When Mg2Zn2S3Te in R3m is calculated with SevenNet-l3i5 (machine-learned potential), the elastic constant C44 is 11.44 GPa, the Poisson's ratio (Hill average) is 0.359, the longitudinal speed of sound in a polycrystal is 4.541 km/s, the transverse speed of sound in a polycrystal is 2.132 km/s and the elastic Debye temperature is 247.8 K.
When MgTaRh2 in P4/mmm is calculated with PBEsol+SOC (remark: doubtful: it relaxed to a cell whose proportions differ from the given one's by over 8%), the elastic constant C44 is 71.29 GPa.
We ran PET-OMat-S (machine-learned potential) on MgTiZn in P4/nmm and found that its elastic constant C44 is 55.57 GPa, its Poisson's ratio (Hill average) is 0.261, its longitudinal speed of sound in a polycrystal is 5.100 km/s, its transverse speed of sound in a polycrystal is 2.900 km/s and its elastic Debye temperature is 367.7 K.
We ran MACE-MPA-0+D3(BJ) (machine-learned potential) on rhombohedral LaAlO3 in R-3c and found that its elastic constant C44 is 108.7 GPa, its Poisson's ratio (Hill average) is 0.270, its longitudinal speed of sound in a polycrystal is 7.204 km/s, its transverse speed of sound in a polycrystal is 4.045 km/s and its elastic Debye temperature is 603.6 K. As measured, LaAlO3 (R-3c) has a C44 of 121 GPa (Brillouin scattering and ultrasound).
We ran SevenNet-l3i5+D3(BJ) (machine-learned potential) on In3GaSe3S in R3m and found that its elastic constant C44 is 7.18 GPa and its Poisson's ratio (Hill average) is 0.323.
When tetragonal LiYO2 in I41/amd is calculated with MACE-MPA-0 (machine-learned potential), the elastic constant C44 is 57.15 GPa and the Poisson's ratio (Hill average) is 0.370.
We ran MACE-MPA-0 (machine-learned potential) on Ti5WCo4 in P4/mmm (at 4 GPa) and found that its elastic constant C44 is 55.15 GPa, its Poisson's ratio (Hill average) is 0.378, its longitudinal speed of sound in a polycrystal is 5.640 km/s, its transverse speed of sound in a polycrystal is 2.502 km/s and its elastic Debye temperature is 353.3 K.
When Mo2NiCo in P4/mmm is calculated with MACE-MPA-0 (machine-learned potential), the elastic constant C44 is 128.3 GPa and the Poisson's ratio (Hill average) is 0.331.